SevenNet-l3i5+D3(BJ) (machine-learned potential) gives rhombohedral F (fluorine) (space group R-3m) (under 2 GPa) (remark: doubtful: it relaxed to a cell whose proportions differ from the given one's by over 8%) a volume of 11.0 Å³/atom.

PET-OMat-S (machine-learned potential) predicts that orthorhombic La2TaNb3Rh4 (space group C222) has a lowest optical phonon at the zone centre (negative if imaginary) of 73.06 cm⁻¹.

LDA gives YCu4Al2 (space group I4/mmm) a calculated band gap of 0.00 eV.

r²SCAN predicts that tetragonal TiMnAlGa (space group I4/mmm) (remark: doubtful) has a volume of 14.9 Å³/atom.

LAK gives tetragonal Hf2RhAu3 (space group P4mm) (ε = +1% along [110], all other strain components zero) a density of states within about 0.2 eV of the Fermi level of 0.409 states/eV per atom.

MACE-MPA-0 (machine-learned potential) gives rhombohedral HgSn4S5 (space group R-3m) (remark: without LO-TO splitting) a highest zone-center phonon of 217 cm-1.

r2SCANh gives ZnHfO3 (space group R3c) (on the lattice of ZnTiO3) a calculated smallest direct gap of 5.793 eV.

MACE-MPA-0 (machine-learned potential) gives BaGa2As2 (space group R-3m) a volume of 26.7 Å³/atom. Measurements on BaGa2As2 (P21/c) find a volume of 25.62 Å³/atom (200 K, diffraction).

GGA-PBEsol gives tetragonal AgAuSn (space group I4mm) a Drude plasma energy (mean over directions) of 6.961 eV, a Drude plasma energy (in the basal plane) of 7.601 eV, a Drude plasma energy (along c) of 5.462 eV, a resistivity times mean free path, ρλ (mean over directions) of 11.97 10⁻¹⁶ Ω m², a resistivity times mean free path, ρλ (in the basal plane) of 10.34 10⁻¹⁶ Ω m² and a resistivity times mean free path, ρλ (along c) of 17.46 10⁻¹⁶ Ω m².

GGA-PBEsol predicts that orthorhombic HfZr2Rh6Ga3 (space group Immm) (under 5 GPa) (remark: without LO-TO splitting) has a highest zone-center phonon of 236 cm-1.

LAK predicts that tetragonal ScZrN2 (space group P4/mmm) (-0.5% uniaxial strain parallel to [110]) has a volume of 12.0 Å³/atom.

HSE gives orthorhombic Hf3NbPd8 (space group Immm) a density of states within about 0.4 eV of the Fermi level of 0.386 states/eV per atom.

r²SCAN predicts that orthorhombic ordered Ge0.75Si0.25 (space group Pmma) ((010) in-plane biaxial strain of +3%) has an energy relative to the unstrained cell of 21.72 meV/atom and a mean in-plane stress, positive in tension of 4.843 GPa.

optB86b-vdW predicts that monoclinic In3AlN3Sb (space group Cm) (remark: doubtful: it includes the strain energy of another functional's geometry) has a formation energy of -0.07 eV/atom.

LDA gives cubic MoNb6In (space group Pm-3) a calculated band gap of 0.00 eV.

HSE gives cubic ordered Ga0.75Al0.25N (space group P-43m) (+2.4% (001) biaxial strain, out-of-plane dimension fixed) a calculated smallest direct gap of 3.186 eV. Experiment gives Ga0.75Al0.25N (alloy, P63mc) a band gap of 3.95 eV (film, 106 nm, 300 K, spectroscopic ellipsometry).

MACE-MPA-0 (machine-learned potential) gives orthorhombic ScZnRhO4 (space group Imma) ((100) in-plane biaxial strain of -0.75%) an energy relative to the unstrained cell of 0.906 meV/atom and a mean in-plane stress, positive in tension of -1.649 GPa.

r²SCAN predicts that tetragonal PdCo8 (space group I4/mmm) ((001) in-plane biaxial strain of +3%) has a lowest optical phonon at the zone centre (negative if imaginary) of 131.4 cm⁻¹.

GGA-PBEsol predicts that monoclinic Al3InP2Sb2 (space group Cm) (remark: doubtful) has a hole mass (harmonic mean over directions) of 0.357 m_e.

r²SCAN predicts that tetragonal VTaMoRu (space group P4mm) has a resistivity from phonons at 300 K (in the basal plane) of 11.46 μΩ cm, a resistivity from phonons at 300 K (along c) of 12.30 μΩ cm, an electron-phonon coupling constant λ of 0.217 and an electrons' mean free path at 300 K of 17.86 nm.

MACE-MPA-0 (machine-learned potential) gives orthorhombic Al5N2P2As (space group Imm2) (remark: doubtful: it relaxed to a cell whose proportions differ from the given one's by over 8%) a formation energy of -0.74 eV/atom.

GAM gives monoclinic GaB3P4 (space group Cm) a volume of 13.6 Å³/atom.

GGA-PBEsol gives Mn5Rh (space group P-62m) an elastic constant C33 of 583.4 GPa, an elastic constant C44 of 156.5 GPa, a Poisson's ratio (Hill average) of 0.289, a longitudinal speed of sound in a polycrystal of 7.303 km/s, a transverse speed of sound in a polycrystal of 3.979 km/s and an elastic Debye temperature of 596.5 K.

HSE gives triclinic CuHg2GaTe2SeS (space group P1) a formation energy of -0.39 eV/atom.

WC predicts that rhombohedral ZnIn2SiO6 (space group R3) has a formation energy of -1.92 eV/atom.

GGA-PBEsol gives orthorhombic NaGaSeTe (space group I212121) a bulk modulus of 24 GPa.

HSE gives tetragonal AuAlI4 (space group I-4) a lowest optical phonon at the zone centre (negative if imaginary) of 18.21 cm⁻¹.

r²SCAN gives orthorhombic HfNb2WN4 (space group Pmm2) a volume of 10.7 Å³/atom.

GGA-PBEsol gives tetragonal ZrTaRu2 (space group P4/mmm) a bulk modulus of 223 GPa.

PET-OMAD-S (machine-learned potential) predicts that tetragonal Ti3C2N (space group I4/mmm) has a volume of 9.7 Å³/atom.

HSE gives GaAl5P6 (space group P-4m2) a calculated band gap of 2.28 eV.

r2SCANh gives rhombohedral Cd3HgS2Se2 (space group R3m) ((10-10) in-plane biaxial strain of +3%) a calculated smallest direct gap of 0.938 eV, an energy relative to the unstrained cell of 11.36 meV/atom and a mean in-plane stress, positive in tension of 2.244 GPa.